How well do first-principles methods describe anti-K2NiF4-type Sr4P2O?

Lattice constant a: lab: 4.794 Å | calculated: GGA-PBE 4.834 Å; r²SCAN 4.814 Å
Lattice constant c: lab: 15.985 Å | calculated: GGA-PBE 16.04 Å; r²SCAN 16 Å